GGA-PBE predicts that Cd6HgTe7 (space group R3m) (+3% uniaxial strain along [0001]) has a mean atomic volume of 37.0 Å³ per atom.
When CaH4As2O8 (P-1) is measured, the volume is 10.99 Å³/atom (diffraction). SevenNet-0 (machine-learned potential) gives švenekite (calcium dihydrogen arsenate) a mean atomic volume of 11.6 Å³ per atom.
Stillinger-Weber (force field) gives Cd4HgS5 (space group P3m1) a mean atomic volume of 24.9 Å³ per atom.
MACE-MPA-0 (machine-learned potential) predicts that Co1 Nb1 (space group P-6m2, No. 187) has a mean atomic volume of 14.8 Å³ per atom.